Computed values

r²SCAN+rVV10, for the best-conducting or the mean polarisation run on Ba₄PbBi₃O₁₂ in R3̄ finished: lowest plasmon energy (best-conducting or mean polarization) = 1.70 eV
r²SCAN run on CaBi2O4 in P1 finished: heat of formation = -1.85 eV atom⁻¹
r²SCAN, from the optical spectrum run on ScMg₃Si₄ in Pmm2 finished: plasma frequency of the conduction electrons = 3.65 eV
DD-RSH-CAM run on orthorhombic MgSiN2 in Pna21 finished: theoretical bandgap = 6.49 eV; vs lab value: band gap 5.6 eV (wurtzite-type superstructure, orthorhombic, powder, X-ray absorption and emission spectroscopy)